Calculated properties

In experiments on undoped CuGaO2 (R-3m), the band gap is 2.55 eV (powder, optical absorption). ωB97X gives the Rh_Cu defect in delafossite copper(I) gallium oxide (#166) (25% Rh) (remark: doubtful) a calculated widest gap near the Fermi level of 5.591 eV and a calculated gap between filled and empty levels of 5.591 eV. r2SCAN+D3(BJ) gives the P_Se defect (site 2 of 4) in ZnCd5Se4Te2 (#156) (1 in 16) a calculated widest gap near the Fermi level of 0.897 eV and a calculated gap between filled and empty levels of 0.000 eV. HSE06+D3(BJ) gives the Cl_Br defect in YHBrI (#186) (1 in 8) a calculated widest gap near the Fermi level of 4.047 eV and a calculated gap between filled and empty levels of 4.047 eV. HSE06 predicts that Na2PbMnBr6 (R3) has a calculated widest gap near the Fermi level of 3.871 eV, a calculated gap between filled and empty levels of 3.871 eV and a largest spin moment on one atom of 4.673 μB.